Experimentally, ZrGe2 (Cmcm) has a volume of 17.78 Å³/atom (diffraction). According to r²SCAN, zirconium digermanide (ZrGe2) (space group P21/m, No. 11) has a volume of 18.2 Å³ per atom. At the N12 level, ordered HgAl0.5In3.5Sb4Te (space group Pm, No. 6) shows a volume of 34.4 Å³ per atom. At the r²SCAN level, Mo5Al intermetallic (space group C2/m, No. 12) shows a volume of 15.5 Å³ per atom. At the r²SCAN level, the cesium vanadium nitride CsVN2 (space group I41/amd, No. 141) shows a volume of 18.1 Å³ per atom. At the r²SCAN level, NaPoSe2 (space group I41/amd, No. 141) shows a volume of 27.1 Å³ per atom. According to GGA-PBEsol, ordered In2Si0.5Ge0.5O (space group C2, No. 5) has a volume of 21.3 Å³ per atom. According to MACE-MPA-0 (machine-learned potential), ThAgAsO (space group P4/nmm, No. 129) has a volume of 18.2 Å³ per atom. According to r²SCAN, Mn4FeCo3Al4 (space group I4mm) (remark: doubtful: it relaxed to a cell whose proportions differ from the given one's by over 8%) has a volume of 12.5 Å³ per atom. In the lab, YbGa (P4/mmm) shows a volume of 22.97 Å³/atom (diffraction). At the GGA-PBEsol level, YbGa intermetallic (space group Pm-3m, No. 221) shows a volume of 21.7 Å³ per atom. At the r²SCAN level, ordered Sn0.5Si1.5GeC (space group Pm, No. 6) shows a volume of 15.7 Å³ per atom. According to r2SCAN+D3(BJ)-ATM, HfPtSe2Te2 (space group Cm) has a volume of 26.3 Å³ per atom. At the r2SCAN+D3(BJ) level, ordered Sb2S0.5Te2.5 (space group Cm, No. 8) shows a volume of 31.5 Å³ per atom. According to GGA-PBEsol, ordered Ta1.5Nb1.5S4 (space group Pm, No. 6) has a volume of 18.7 Å³ per atom. According to r²SCAN, Mg3PdIn (space group C2/m) has a volume of 20.5 Å³ per atom. According to GGA-PBEsol, the manganese germanide Mn3Ge (space group Pm-3n, No. 223) has a volume of 11.2 Å³ per atom. According to r2SCAN+D3(BJ), VMoSe3Te (space group Imm2, No. 44) has a volume of 21.8 Å³ per atom. According to r²SCAN, ordered In0.6Al0.2Ga0.2P0.2As0.8 (space group C2, No. 5) has a volume of 25.5 Å³ per atom. According to r²SCAN, ordered CdS0.2Te0.6Se0.2 (space group Cm, No. 8) has a volume of 25.7 Å³ per atom. At the HSE06 level, ordered Ba0.2Ca0.8Se (space group C2/m, No. 12) shows a volume of 28.3 Å³ per atom. At the r²SCAN level, the platinum palladium boride Pt2PdB (space group Cmcm, No. 63) shows a volume of 13.4 Å³ per atom. At the r²SCAN level, Cs2MgI4 (space group I4/mmm) shows a volume of 46.8 Å³ per atom. At the r²SCAN level, Sr2PbS3 (space group C2/c) shows a volume of 27.4 Å³ per atom. According to HSE06, the vanadium hafnium tantalum oxide VHfTaO6 (space group P42nm, No. 102) has a volume of 11.6 Å³ per atom. In experiments on HfSiO4 (I41/amd), the volume is 10.73 Å³/atom (diffraction). According to r²SCAN, hafnon (hafnium orthosilicate) has a volume of 10.7 Å³ per atom.